Computed values

ordered Zn₀.₅Hg₀.₅Se₀.₅Te₀.₅ (Pmm2), -0.5% (100) biaxial strain
functional: GGA-PBE
lattice parameter a: 4.372 Å
unit cell dimension b: 4.384 Å
c lattice constant: 6.215 Å
D_calc: 6.586 g/cm³
average nearest-neighbour interatomic distance: 2.616 Å
d_min(Se–first shell): 2.543 Å

Sr₂RuNbO₆ (I4/m), +0.8% (001) biaxial strain
functional: GGA-PBEsol
lattice parameter a: 5.621 Å
c lattice constant: 7.907 Å
D_calc: 6.184 g/cm³
average nearest-neighbour interatomic distance: 2.116 Å
d_min(Ru–first shell): 1.987 Å
maximum distance from Ru to its first-shell neighbors: 2.009 Å

InAlN2 (P3m1)
functional: GGA-PBE
lattice parameter a: 3.347 Å
c lattice constant: 16.41 Å
D_calc: 5.312 g/cm³
average nearest-neighbour interatomic distance: 1.992 Å
shortest In–X distance (X any atom): 2.110 Å

cubic perovskite cesium lead fluoride
functional: GGA-PBE
lattice parameter a: 4.906 Å
D_calc: 5.584 g/cm³
average nearest-neighbour interatomic distance: 2.656 Å
experiment: a = 4.8 Å, density 6 g/cm³

ZrMoN₂ (P6̄m2)
functional: GGA-PBE
lattice parameter a: 3.658 Å
c lattice constant: 4.462 Å
D_calc: 6.911 g/cm³
average nearest-neighbour interatomic distance: 2.112 Å

Sb2Se3 (Pnma), +2.25% biaxial strain in the (100) plane
functional: PBE+D3(BJ)
lattice parameter a: 11.45 Å
unit cell dimension b: 4.079 Å
c lattice constant: 11.57 Å
D_calc: 5.904 g/cm³
average nearest-neighbour interatomic distance: 2.686 Å
d_min(Sb–first shell): 2.630 Å
experiment: Sb2Se3 (Pnma): a = 11.68, b = 3.98, c = 11.58 Å (diffraction, on the paper's own axes); unstrained Sb2Se3 (Pnma): density 5.81 g/cm³ (300 K)

Al3Te2S (I4/mmm), at 3 GPa
functional: r²SCAN
lattice parameter a: 3.960 Å
c lattice constant: 16.55 Å
D_calc: 4.711 g/cm³
average nearest-neighbour interatomic distance: 2.615 Å
average of the 6 shortest interatomic distances from the Al site: 2.793 Å

Se₂S (C2), -2% (001) biaxial strain
functional: PBE+D3(BJ)
lattice parameter a: 6.757 Å
unit cell dimension b: 4.156 Å
c lattice constant: 4.949 Å
D_calc: 4.541 g/cm³
average nearest-neighbour interatomic distance: 2.276 Å
d_min(Se–first shell): 2.276 Å

spinel magnesium indium oxide, pressurized to 15 GPa
functional: GGA-PBEsol
lattice parameter a: 8.698 Å
D_calc: 6.419 g/cm³
average nearest-neighbour interatomic distance: 2.001 Å
d_min(In–first shell): 2.138 Å
maximum distance from In to its first-shell neighbors: 2.138 Å
(V − V0)/V0: -8.311 %
experiment: MgIn2O4 (spinel, Fd-3m) at ambient pressure: a = 8.81 Å (inverse spinel)

InAl3Sb4 (Amm2), -1% uniaxial strain along [001]
functional: GGA-PBE
lattice parameter a: 4.491 Å
unit cell dimension b: 8.987 Å
c lattice constant: 12.51 Å
D_calc: 4.491 g/cm³
average nearest-neighbour interatomic distance: 2.712 Å
d_min(Sb–first shell): 2.679 Å

WTiSi₂ (Pmm2)
functional: r²SCAN
lattice parameter a: 3.067 Å
unit cell dimension b: 4.011 Å
c lattice constant: 4.732 Å
D_calc: 8.210 g/cm³
average nearest-neighbour interatomic distance: 2.604 Å
d_min(Ti–first shell): 2.623 Å

alpha-Sn (Fd-3m), +3% uniaxial strain along [111]
functional: GGA-PBEsol
lattice parameter a: 6.559 Å
D_calc: 5.593 g/cm³
average nearest-neighbour interatomic distance: 2.834 Å
d_min(Sn–first shell): 2.834 Å
maximum distance from Sn to its first-shell neighbors: 2.861 Å
mean ε_trans: -0.683 %
experiment: unstrained Sn (α (grey, cubic), Fd-3m): a = 6.49 Å; unstrained Sn (α, Fd-3m): density 5.76 g/cm³ (293 K)

BaSrSnTiO6 (Pmmm), +1.5% uniaxial strain along [001]
functional: GGA-PBEsol
lattice parameter a: 4.015 Å
unit cell dimension b: 5.649 Å
c lattice constant: 5.776 Å
D_calc: 6.179 g/cm³
average nearest-neighbour interatomic distance: 2.150 Å
d_min(Sr–first shell): 2.822 Å

YZrCo₄ (F4̄3m), pressurized to 15 GPa
functional: GGA-PBEsol
lattice parameter a: 6.738 Å
D_calc: 9.030 g/cm³
average nearest-neighbour interatomic distance: 2.517 Å
average of the 6 shortest interatomic distances from the Co site: 2.382 Å

SnWSe₄ (P2/m)
functional: rev-vdW-DF2
lattice parameter a: 5.803 Å
unit cell dimension b: 3.585 Å
c lattice constant: 6.924 Å
D_calc: 7.139 g/cm³
average nearest-neighbour interatomic distance: 2.581 Å
β angle of the conventional unit cell: 93.09 deg

spinel Y₂CdS₄ (Fd3̄m)
functional: r²SCAN
lattice parameter a: 11.25 Å
D_calc: 3.905 g/cm³
average nearest-neighbour interatomic distance: 2.617 Å
d_min(Y–first shell): 2.737 Å
maximum distance from Y to its first-shell neighbors: 2.737 Å
experiment: a = 11.216 Å (spinel), density 3.94 g/cm³ (spinel, calculated from X-ray cell)

ordered Sn₀.₂₅Ge₀.₅₆₂₅Si₀.₁₈₇₅ (Cm), -1% (100) biaxial strain
functional: GGA-PBE
lattice parameter a: 28.44 Å
unit cell dimension b: 4.136 Å
c lattice constant: 7.183 Å
D_calc: 4.924 g/cm³
average nearest-neighbour interatomic distance: 2.502 Å
d_min(Sn–first shell): 2.587 Å

VSn₂ (Fddd), +0.8% [010] uniaxial strain
functional: GGA-PBEsol
lattice parameter a: 5.431 Å
unit cell dimension b: 9.429 Å
c lattice constant: 18.48 Å
D_calc: 8.097 g/cm³
average nearest-neighbour interatomic distance: 2.764 Å
d_min(Sn–first shell): 2.758 Å
experiment: VSn2 (Fddd): a = 5.485, b = 9.488, c = 18.667 Å (diffraction, on the paper's own axes)

ZrTiN2 (R-3m)
functional: GGA-PBEsol
lattice parameter a: 3.105 Å
c lattice constant: 15.16 Å
D_calc: 6.576 g/cm³
average nearest-neighbour interatomic distance: 2.169 Å

SbNbTe₄ (P6̄m2)
functional: PBE+D3(BJ)
lattice parameter a: 3.684 Å
c lattice constant: 14.15 Å
D_calc: 7.237 g/cm³
average nearest-neighbour interatomic distance: 2.914 Å
d_min(Sb–first shell): 3.028 Å
maximum distance from Sb to its first-shell neighbors: 3.028 Å

Fe₂Co₂PtNi (P4mm), +2.4% (001) biaxial strain
functional: GGA-PBE
lattice parameter a: 2.937 Å
c lattice constant: 8.542 Å
D_calc: 10.89 g/cm³
average nearest-neighbour interatomic distance: 2.472 Å
d_min(Ni–first shell): 2.412 Å
maximum distance from Ni to its first-shell neighbors: 2.937 Å

HfSn₃S₈ (R3̄m)
functional: GGA-PBE
lattice parameter a: 7.465 Å
c lattice constant: 18.11 Å
D_calc: 4.510 g/cm³
average nearest-neighbour interatomic distance: 2.585 Å
d_min(Hf–first shell): 2.577 Å
maximum distance from Hf to its first-shell neighbors: 2.577 Å

CoAg (P3m1), ferromagnetically ordered
functional: GGA-PBEsol
lattice parameter a: 2.679 Å
c lattice constant: 8.789 Å
D_calc: 10.14 g/cm³
average nearest-neighbour interatomic distance: 2.521 Å

NiAuAg₆In₄ (Cm), -2% (010) biaxial strain
functional: r²SCAN
lattice parameter a: 9.977 Å
unit cell dimension b: 9.868 Å
c lattice constant: 5.021 Å
D_calc: 10.53 g/cm³
average nearest-neighbour interatomic distance: 2.815 Å
d_min(In–first shell): 2.751 Å